DFT results

Calculations on orthorhombic K$_2$PdSe$_2$ (potassium palladium selenide) (#71) with AM05 (remark: doubtful: it includes the strain energy of another functional's geometry) yield a formation energy from the elements of -0.94 eV atom⁻¹.
With PBEsol, we obtain for tetragonal Re-Cr compound Re$_3$Cr$_2$ (#123) a formation energy from the elements of 0.10 eV atom⁻¹.
With mBEEF, we obtain for trigonal La-Ru-Sn compound La$_9$Ru$_2$Sn$_3$ (#164) (remark: doubtful: it includes the strain energy of another functional's geometry) a formation energy from the elements of -0.56 eV atom⁻¹.
With PBEsol, we obtain for monoclinic Co-Pt compound Co$_2$Pt (#12) (spins ferromagnetic) a formation energy from the elements of -0.05 eV atom⁻¹.
With PET-OMat-S (machine-learned potential), we obtain for rhombohedral Pt-Cu-Zn compound Pt$_2$Cu$_2$Zn (#166) a formation energy from the elements of -0.11 eV atom⁻¹.
With HSE06, we obtain for Ba2Cd4InSi3 (P-4m2) a formation energy from the elements of -0.25 eV atom⁻¹.
With rev-vdW-DF2, we obtain for orthorhombic ordered ZrW$_{0.5}$Mo$_{0.5}$S$_4$ (#25) a formation energy from the elements of -1.15 eV atom⁻¹.
Calculations on orthorhombic Pt$_7$Ge$_4$ (platinum germanide) (#44) with PBEsol yield a formation energy from the elements of -0.29 eV atom⁻¹.
Calculations on tetragonal Ca-Ni-Ga compound CaNiGa$_6$ (#123) with PBEsol yield a formation energy from the elements of -0.39 eV atom⁻¹.
Calculations on Mg3Pt2In2 (R-3m) with MACE-MPA-0 (machine-learned potential) yield a formation energy from the elements of -0.57 eV atom⁻¹.
Calculations on tetragonal Cr-Mn-Rh-Al compound CrMnRh$_4$Al$_2$ (#123) with SevenNet-l3i5 (machine-learned potential) yield a formation energy from the elements of -0.67 eV atom⁻¹.
Calculations on orthorhombic Mg-Cu compound Mg$_5$Cu$_3$ (#65) with MACE-MPA-0 (machine-learned potential) yield a formation energy from the elements of -0.03 eV atom⁻¹.
Calculations on trigonal Ca-La-Au-Pb compound CaLaAu$_2$Pb$_2$ (#164) with LDA (remark: doubtful: it includes the strain energy of another functional's geometry) yield a formation energy from the elements of -0.67 eV atom⁻¹.
Calculations on tetragonal Eu-Mg-Ag compound EuMg$_2$Ag$_4$ (#139) with HSE06 (remark: doubtful: it includes the strain energy of another functional's geometry) yield a formation energy from the elements of -0.23 eV atom⁻¹.
Calculations on monoclinic Ni-In-Sn compound Ni$_3$InSn$_3$ (#8) with r2SCAN (remark: doubtful: it includes the strain energy of another functional's geometry) yield a formation energy from the elements of -0.16 eV atom⁻¹.
Calculations on cubic Mg$_6$SnSiNF (#216) with PBEsol yield a formation energy from the elements of -0.70 eV atom⁻¹.
Experimentally, Ni2In3 (P-3m1) has a formation enthalpy of -104 kJ/mol (at 298 K). Calculations on Ni2In3 (P-3m1) with MS1 (remark: doubtful: it includes the strain energy of another functional's geometry) yield a formation energy from the elements of -0.20 eV atom⁻¹.
Calculations on Ag2AlGaO4 (P2/m) with optB86b-vdW yield a formation energy from the elements of -1.79 eV atom⁻¹.
Calculations on orthorhombic Al$_3$P$_2$As (#71) with LDA (remark: doubtful: it includes the strain energy of another functional's geometry) yield a formation energy from the elements of -0.34 eV atom⁻¹.
With RPA@r2SCAN, we obtain for trigonal Li$_2$WF$_6$ (lithium tungsten fluoride) (#149) a formation energy from the elements of -2.67 eV atom⁻¹.
With r2SCAN-L, we obtain for orthorhombic Ca-Rh-Al compound Ca$_4$RhAl$_3$ (#25) (remark: doubtful: it includes the strain energy of another functional's geometry) a formation energy from the elements of -0.36 eV atom⁻¹.
With SevenNet-l3i5+D3(BJ) (machine-learned potential), we obtain for monoclinic KLaZr$_2$O$_6$ (potassium lanthanum zirconium oxide) (#12) a formation energy from the elements of -3.09 eV atom⁻¹.
Calculations on monoclinic Sn$_3$Zn$_2$CdS$_3$Se$_3$ (#8) with r2SCAN yield a formation energy from the elements of -0.50 eV atom⁻¹.
With HSE06, we obtain for YGaB2O6 (R-3) (remark: doubtful: it includes the strain energy of another functional's geometry) a formation energy from the elements of -2.78 eV atom⁻¹.
With HSE06, we obtain for rhombohedral Nb-V compound Nb$_5$V$_2$ (#166) (remark: doubtful: it includes the strain energy of another functional's geometry) a formation energy from the elements of 0.04 eV atom⁻¹.
With LDA, we obtain for rhombohedral CdGa$_4$Sb$_4$Se (#160) (remark: doubtful: it includes the strain energy of another functional's geometry) a formation energy from the elements of -0.20 eV atom⁻¹.
With PBEsol, we obtain for NiAuIn (Imma) a formation energy from the elements of -0.13 eV atom⁻¹.
Calculations on trigonal Hf$_6$C (hafnium carbide) (#162) with PBEsol yield a formation energy from the elements of -0.25 eV atom⁻¹.
Calculations on trigonal TiSn$_3$SSe$_7$ (#156) with LDA (remark: doubtful: it includes the strain energy of another functional's geometry) yield a formation energy from the elements of -0.55 eV atom⁻¹.
Calculations on trigonal In$_5$GaP$_5$As (#156) with r2SCAN yield a formation energy from the elements of -0.37 eV atom⁻¹.
With r2SCAN+rVV10, we obtain for NaTaI6 (C2/m) (remark: doubtful: it includes the strain energy of another functional's geometry) a formation energy from the elements of -1.00 eV atom⁻¹.
Calculations on tetragonal TaVGe (tantalum vanadium germanide) (#139) with PBEsol yield a formation energy from the elements of -0.40 eV atom⁻¹.